1T-Te<sub>2</sub>V, 2D sheet, 4-layer / PBE+D3(BJ) / net spin moment: 0.23 μ_B/atom
ordered Sn<sub>0.125</sub>Si<sub>0.375</sub>Ge<sub>0.5</sub> [P-43m], point defect Ga<sub>Sn</sub>, 1 of 4 replaced / SevenNet-l3i5 (machine-learned potential) / energy of substitution: -0.09 eV
GaAlN2 [P4/mmm], (110) surface, 4.1 Å film / GGA-PBEsol / CBM depth below vacuum: 3.36 eV
H4MnO2BrCl [Cm] / TPSS (remark: doubtful) / hole effective mass (harmonic mean over directions): 1.931 m0
ε-NTa(10-10) surface [P-62m], 7.5 Å thick layer / LDA / surface energy γ: 3.35 J m⁻²
Li<sub>2</sub>O<sub>6</sub>SbTa(11-20) surface [R-3], 7.8 Å thick layer / MACE-MPA-0+D3(BJ) (machine-learned potential) / surface energy γ: 1.55 J m⁻²
LiPd<sub>2</sub>Sn, (110) surface slab, thickness ≈ 9 Å, Zn substituted for the outermost Sn / GGA-PBE / average distance from each atom to its closest neighbor: 2.624 Å / z<sub>max</sub> − z<sub>min</sub> of the atomic positions: 6.965 Å / substituent–host NN distance in the slab: 2.636 Å
Ca<sub>2</sub>Hg<sub>3</sub>Sr [P-3m1] / GGA-PBEsol / ρ<sub>calc</sub>: 7.789 g/cm^3 / average distance from each atom to its closest neighbor: 3.224 Å / unit-cell parameter a: 5.364 Å / c-axis length: 6.583 Å / average distance between Sr and its 8 nearest neighbours: 3.305 Å / average distance between Ca and its 8 nearest neighbours: 3.278 Å
tetragonal rutile O<sub>2</sub>Sn, point defect V<sub>Sn</sub><sup>0</sup>, (001)-oriented, in-plane biaxial strain of +3%, supercell size 24 atoms / LDA / average outward movement of the atoms coordinating the defect site: 0.111 Å / largest displacement of a host atom: 0.133 Å
fcc In(111) surface, 10.7 Å thick layer / GGA-PBE (remark: doubtful: it includes the strain energy of another functional's geometry) / surface energy γ: 0.27 J m⁻² [experiment: In (I4/mmm): mean surface energy = 0.63 J/m² (generally measured just below melting point)]
HgSeTeZn(11-20) surface [P3m1], 8.6 Å thick layer / PET-MAD-S 1.6 (machine-learned potential) / surface energy γ: 0.24 J m⁻²
GeSi3O8 [Pmmm] / PBE+D3(BJ) / theoretical energy band gap: 3.61 eV
AlMn<sub>2</sub>Nb(110) surface [Fm-3m], 4.2 Å thick layer / GGA-PBE / theoretical energy band gap: 0.00 eV
AlGaLu<sub>2</sub>O<sub>6</sub> [C2/m] / GGA-PBE / hole effective mass (harmonic mean over directions): 2.598 m0
cadmoselite (CdSe), (10-10) surface, 11.4 Å thick layer / MS2 / theoretical direct band gap: 1.435 eV [experiment: bulk CdSe (P63mc): band gap = 1.74 eV (300 K)]
O<sub>6</sub>Sn<sub>2</sub>Ti [C222] / GGA-PBE / enthalpy of formation: -1.77 eV atom⁻¹
CdMgO<sub>3</sub>Zn [P-3m1], point defect Cd<sub>Mg</sub><sup>0</sup>, supercell of 48 atoms / GGA-PBE / average outward movement of the atoms coordinating the defect site: 0.116 Å / largest displacement of a host atom: 0.120 Å
Sb<sub>2</sub>Se<sub>3</sub> [Pnma], 2D sheet, 2-layer / HSE06@PBE / valence band maximum below the vacuum level: 5.23 eV [experiment: Sb2Se3 (orthorhombic, Pbnm setting, Pnma): ionisation energy = 5.13 eV ((100) face, XPS valence band edge and secondary electron cut-off)]
Ru2FeSn [Fm-3m] / GGA-PBE / net spin moment: 1.03 μ_B/atom [experiment: saturation moment per atom = 0.825 μB (Heusler, 77 K, in a field of 7 kOe)]
Cd2As3P [C2] / GGA-PBEsol / shear modulus (VRH average): 22.07 GPa / VRH Young's modulus: 57.17 GPa / highest phonon frequency at q = 0 for the cell used in the calculation: 361.7 cm-1 / mixing energy relative to CdAs<sub>2</sub> and CdP<sub>2</sub> in the I4122 structure: 11.05 meV atom⁻¹ / ν (Hill average): 0.295 / v<sub>L</sub> (polycrystal): 3.694 km/s
Th4As3P [Im-3m] / PET-MAD-S 1.6 (machine-learned potential) / bulk modulus B<sub>0</sub>: 85 GPa
Nb<sub>2</sub>O<sub>12</sub>PbSr<sub>4</sub>Ti [P4/mmm] / MACE-MPA-0 (machine-learned potential) / enthalpy of formation: -2.74 eV atom⁻¹
β-AlGaO<sub>3</sub>, point defect Zn<sub>Al</sub>, x_Zn = 25% / GGA-PBE / net spin magnetization integrated over the cell: 1 Bohr magnetons / maximum atom-resolved spin moment: 0.179 Bohr magnetons
bcc Fe [Im-3m], (111) surface, 7.2 Å film / WC (remark: doubtful: it includes the strain energy of another functional's geometry) / surface energy γ: 3.20 J m⁻² [experiment: Fe (Im-3m): mean surface energy = 2.1 J/m² (generally measured just below the melting point)]